{"formula": "tungsten(IV) telluride (WTe2)", "sg": "Pmn2_1, No. 31", "xc": "r2SCAN+D3(BJ)", "near-Fermi-level density of states (DOS, window half-width ≈ 0.4 eV) [states/eV per atom]": 0.220}
{"formula": "FePtNi2", "sg": "Pmmm, No. 47", "case": "+2.4% (001) biaxial strain, out-of-plane dimension fixed", "xc": "PET-OMat-S (machine-learned potential)", "E_strained − E_unstrained [meV per atom]": 18.45, "avg. in-plane stress (+ = tension) [GPa]": 9.371}
{"formula": "ZrGeSi2O8", "sg": "Pm", "xc": "DFT-PBEsol", "remark": "doubtful: it includes the strain energy of another functional's geometry", "formation energy [eV atom⁻¹]": -2.55}
{"formula": "Zr3VC4", "sg": "Pm-3m, No. 221", "case": "constrained to the Zr3TaC4 lattice", "xc": "PET-OMat-S (machine-learned potential)", "polycrystalline longitudinal sound velocity [km s⁻¹]": 7.985, "polycrystalline transverse sound velocity [km s⁻¹]": 4.873, "θD from elastic constants [K]": 690.2}
{"formula": "GeSi5C6", "sg": "P3m1", "case": "on the lattice of SnSi5C6", "xc": "HSE06@PBE", "calculated band gap Eg [eV]": 2.66}
{"formula": "Ti2ZrMoSi4", "sg": "Pmm2", "xc": "DFT (LDA)", "cell volume per atom [Å³ per atom]": 15.0}
{"formula": "FeNi3CuAl3", "sg": "P4mm", "xc": "PET-OMat-S (machine-learned potential)", "cell volume per atom [Å³ per atom]": 11.7}
{"formula": "rock-salt zirconium(III) nitride", "xc": "DFT (r2SCAN)", "remark": "without LO-TO splitting", "highest-frequency Γ mode without LO–TO splitting [1/cm]": 489}
{"formula": "orthorhombic lanthanum lutetium oxide", "case": "+1% axial strain in the [001] direction", "xc": "DFT-PBEsol", "cell volume per atom [Å³ per atom]": 14.4}
{"formula": "HYO2", "sg": "Pmn2_1, No. 31", "xc": "DFT (r2SCAN)", "lowest ω_opt(Γ) (< 0 if imaginary) [1/cm]": 116.9, "mean clamped-ion dielectric constant": 3.391, "static refractive index n(0) averaged over directions": 1.841}
{"formula": "GeSi2O6", "sg": "C2, No. 5", "case": "+1.6% axial strain in the [001] direction", "xc": "rigid-ion Morse (force field)", "E_strained − E_unstrained [meV per atom]": 0.807, "tension-positive uniaxial stress [GPa]": 1.166}
{"formula": "Ti2RhAl3", "sg": "Pmm2, No. 25", "xc": "MACE-MPA-0 (machine-learned potential)", "formation energy [eV atom⁻¹]": -0.56}
{"formula": "ScLaO3", "sg": "R3c, No. 161", "xc": "DFT (r2SCAN)", "calculated band gap Eg [eV]": 4.77, "experiment": "ScLaO3 (Pnma): band gap = 6.0 eV (onset of optical conductivity)"}
{"formula": "KFeGe3O8", "sg": "P-1, No. 2", "xc": "PBE+U", "cell volume per atom [Å³ per atom]": 16.8}
{"formula": "ordered In0.5Al1.5O3", "sg": "R3, No. 146", "xc": "DFT-PBEsol", "remark": "doubtful", "hole effective mass mh* harmonically averaged over directions [m₀]": 2.101}
{"formula": "In2NP", "sg": "P-6m2, No. 187", "xc": "rev-vdW-DF2", "ρ [g/cm3]": 4.588, "mean NN distance [Å]": 2.302, "a [Å]": 3.988, "length of lattice vector c [Å]": 7.218, "mean In-site bond distance (CN = 3) [Å]": 2.302}
{"formula": "elemental silicon-II", "xc": "PET-OMat-S (machine-learned potential)", "remark": "without LO-TO splitting", "highest-frequency Γ mode without LO–TO splitting [1/cm]": 313, "experiment": "Si (diamond, Fd-3m): highest zone-centre phonon = 519.5 cm⁻¹ (Raman)"}
{"formula": "chromic sulfide (Cr2S3)", "sg": "R-3, No. 148", "xc": "DFT (r2SCAN)", "calculated minimum direct band gap [eV]": 0.693, "experiment": "band gap = 0.98 eV (powder, UV-Vis absorption)"}
{"formula": "La2Lu2N3F3", "sg": "Pm, No. 6", "case": "+2% (001) biaxial strain, out-of-plane dimension fixed", "xc": "DFT (r2SCAN)", "remark": "doubtful", "hole effective mass mh* harmonically averaged over directions [m₀]": 1.183}
{"formula": "dichromium tritelluride (Cr2Te3)", "sg": "R-3, No. 148", "case": "(11-20) plane strained biaxially by -1%", "xc": "DFT-PBEsol", "near-Fermi-level density of states (DOS, window half-width ≈ 0.2 eV) [states/eV per atom]": 0.373, "spin polarization near EF [%]": 61.41, "largest on-site spin moment [Bohr magnetons]": 2.966, "E_strained − E_unstrained [meV per atom]": 1.444, "avg. in-plane stress (+ = tension) [GPa]": -0.930, "experiment": "unstrained Cr2Te3 (trigonal, Cr-deficient NiAs-type, P-31c): ordered moment = 2.6 μB (for Cr, neutron diffraction)"}
{"formula": "ordered Zr0.5Ti0.5O2", "sg": "Cmmm, No. 65", "xc": "DFT-PBE", "cell volume per atom [Å³ per atom]": 11.8}
{"formula": "PtAs", "sg": "P6_3/mmc, No. 194", "xc": "DFT-PBE", "near-Fermi-level density of states (DOS, window half-width ≈ 0.4 eV) [states/eV per atom]": 0.495}
{"formula": "ScGe2BiSe5", "sg": "P3m1", "xc": "rev-vdW-DF2", "remark": "doubtful: the average over energy may be far from the value at the Fermi level itself, and can even change the other way", "near-Fermi-level density of states (DOS, window half-width ≈ 0.2 eV) [states/eV per atom]": 0.222}
{"formula": "ordered WS1.5Se0.5", "sg": "P3m1, No. 156", "case": "at 4.5 gigapascals", "xc": "PBE+D3(BJ)", "remark": "without LO-TO splitting", "highest-frequency Γ mode without LO–TO splitting [1/cm]": 443}
{"formula": "ordered Sn0.75Si0.25O2", "sg": "Pmm2, No. 25", "xc": "SCAN", "hole effective mass mh* harmonically averaged over directions [m₀]": 1.679}
{"formula": "ordered Mo0.25W0.75Te2", "sg": "Imm2, No. 44", "case": "-0.75% axial strain in the [001] direction", "xc": "rev-vdW-DF2", "cell volume per atom [Å³ per atom]": 25.3}
{"formula": "Ba3SrTa2O9", "sg": "P-3m1", "case": "+1% biaxial strain in the (11-20) plane", "xc": "DFT-PBEsol", "out-of-plane strain ε⊥ for the (11-20) orientation [%]": -0.684}
{"formula": "Cs2Sn2Cl3Br3", "sg": "Pmm2, No. 25", "case": "+2.4% (001) biaxial strain, out-of-plane dimension fixed", "xc": "MS2", "electron effective mass m* [m₀]": 0.25}
{"formula": "wurtzite indium mononitride", "sg": "P6_3mc, No. 186", "xc": "DFT-PBEsol", "remark": "without LO-TO splitting", "highest-frequency Γ mode without LO–TO splitting [1/cm]": 560, "experiment": "InN (F-43m): highest zone-centre phonon = 457 cm⁻¹ (film, Raman scattering)"}
{"formula": "ScBiAl2O6", "sg": "R3", "case": "+1.6% uniaxial strain along [0001]", "xc": "mBJ", "calculated band gap Eg [eV]": 4.04}
{"formula": "Ru5Cu3", "sg": "Im-3m, No. 229", "xc": "DFT-PBEsol", "near-Fermi-level density of states (DOS, window half-width ≈ 0.2 eV) [states/eV per atom]": 1.527, "spin polarization near EF [%]": 45.24, "largest on-site spin moment [Bohr magnetons]": 1.109}
{"formula": "metallic silver (Ag)", "sg": "Im-3m, No. 229", "xc": "PBE+D3(BJ)", "near-Fermi-level density of states (DOS, window half-width ≈ 0.2 eV) [states/eV per atom]": 0.278, "average Fermi velocity [10⁵ m/s]": 13.81}